Within PBEsol, La3YTe4O4 [C2, no. 5] is found to have a volume of 22.2 Å³ per atom. A neutral missing Sr atom in SrNiGe3 [I4mm, no. 107] (25-atom host supercell, chemical potentials taken from the elemental phases) was studied in PBEsol, where its ΔEf equals 3.23 eV. Within PET-OMat-S (machine-learned potential), a (100)-oriented surface of Hf2Ni2Au [P4/mbm, no. 127] (6.9 Å thick film) is found to have a γ_surf of 1.87 J m⁻². Within PET-OMat-S+D3(BJ) (machine-learned potential), MgHgZn2Te4 [P3m1, no. 156] is found to have a Hill-averaged shear modulus GH of 15.75 GPa, a Hill Young's modulus EH of 42.04 GPa, an elastic stiffness constant C11 of 63.86 GPa, an elastic stiffness constant C12 of 35.57 GPa, an elastic stiffness constant C13 of 25.18 GPa and an elastic stiffness constant C33 of 82.31 GPa. Y5ScP2As3Sb [Cm, no. 8] was studied in PBEsol, where its ΔEf equals -1.48 eV/atom. CoPS [P213] was studied in LDA, where its calculated maximum gap around the Fermi energy equals 1.109 eV and its calculated ε(lowest unoccupied) − ε(highest occupied) equals 1.109 eV. In experiments on CoPS (pyrite-type derivative, tetragonal), the band gap is 0.4 eV (298 K). Within PBEsol, a neutral H interstitial in In5Al2PAs6 [Imm2] (28-atom cell, from the pure elements) is found to have a ΔEf of 1.65 eV. Within PET-OMat-S (machine-learned potential), PdNi3B2 [Fmm2, no. 42] is found to have a lowest optical-branch frequency at the BZ center (negative for an imaginary mode) of -83.97 cm^-1. Within HSEsol, a (010)-oriented surface of Hg2ZnS3 [Cmc2_1, no. 36] (7.0 Å thick film) is found to have an E_vac − E_CBM of 4.30 eV. Within r2SCAN, a (10-10)-oriented surface of NbNi2 [P6_3/mmc, no. 194] (12.3 Å thick film) is found to have a γ_surf of 2.51 J m⁻². Ag at the Rh position in Rh6B2Sn3Bi2 [P-62m, no. 189] (on 1 of 12 sublattice sites) was studied in HSE06, where its density of states within about 0.4 eV of the Fermi energy equals 0.373 states/eV per atom. The (110) surface of Mn2Ta2O7 [C2/m] (10.5 Å film) was studied in PBEsol (remark: not the ground state), where its magnetic moment per atom equals 0.91 Bohr magnetons per atom. AgCuSnTe3 [P21/m] was studied in PBEsol, where its lattice parameter along the a axis equals 8.234 Å, its unit-cell edge length b equals 4.292 Å, its cell parameter along the c axis equals 8.610 Å, its mass per unit volume equals 7.348 g/cm3, its average nearest-neighbor distance equals 2.747 Å and its cell angle beta (conventional cell) equals 91.64 deg. A neutral missing Rh atom in FeRh2Pt [P4/mmm, no. 123] (supercell of 32 atoms) was studied in LDA (VWN) (remark: doubtful), where its total spin magnetic moment of the cell equals 30.62 Bohr magnetons. A neutral Ge vacancy (4-fold site) in Ca2Zn4AlGe3 [P-4m2] (40-atom cell) was studied in vdW-DF-cx, where its density of states within about 0.4 eV of the Fermi energy equals 0.223 states/eV per atom. Bi at the Te position (site 7 of 8) in Hg10SSeTe8 [P1, no. 1] (on 1 of 16 sublattice sites) was studied in r2SCAN+D4 (remark: doubtful: it includes the strain energy of another functional's geometry), where its substitution energy equals 1.18 eV. Within RS-DDH, Pd at the Cu position in chalcopyrite copper aluminum diselenide (on 1 of 16 sublattice sites) (remark: doubtful) is found to have a calculated maximum gap around the Fermi energy of 1.294 eV and a calculated ε(lowest unoccupied) − ε(highest occupied) of 1.294 eV. As measured, undoped CuAlSe2 (I-42d) has a band gap of 2.7 eV. A (001)-oriented surface of Ti2NbCN2 [I4/mmm, no. 139] (12.8 Å thick film) was studied in HSE06, where its electron work function equals 2.90 eV. A neutral missing Ni atom (site 2 of 2) in MgNi2AsO6 [R3, no. 146] (supercell of 40 atoms) was studied in LDA, where its density of states within about 0.4 eV of the Fermi energy equals 0.321 states/eV per atom, its spin polarization near EF equals 2.94 %, its total spin magnetic moment of the cell equals 6.647 Bohr magnetons and its maximum site-projected spin moment equals 1.267 Bohr magnetons. Ca2MnWO6 [P2_1/c, no. 14] was studied in r2SCAN (remark: not the ground state), where its maximum site-projected spin moment equals 4.287 Bohr magnetons. In the lab, Ca2MnWO6 (P21/c) shows an ordered moment of 4.91 μB (for Mn, 1.9 K, neutron powder diffraction). Within PBEsol, a neutral native Mg interstitial in MgNi2O5 [C222_1, no. 20] (supercell of 32 atoms) (remark: doubtful: the moment doesn't fit the electron count, so bands are partly filled on this k-mesh) is found to have a total spin magnetic moment of the cell of 0.642 Bohr magnetons and a maximum site-projected spin moment of 0.781 Bohr magnetons. Within HSE06, ordered ScSe0.5S0.5 [P6_3/mmc, no. 194] is found to have a density of states within about 0.4 eV of the Fermi energy of 0.308 states/eV per atom. Within optB88-vdW, Bi at the Sb position in Heusler MgPd2Sb (on 1 of 8 sublattice sites) (remark: doubtful: it includes the strain energy of another functional's geometry) is found to have a substitution energy of 0.45 eV. Pt at the Ni position in O1-nickel dioxide (on 1 of 9 sublattice sites) was studied in HSE06+D3(BJ), where its calculated maximum gap around the Fermi energy equals 2.148 eV and its calculated ε(lowest unoccupied) − ε(highest occupied) equals 2.148 eV.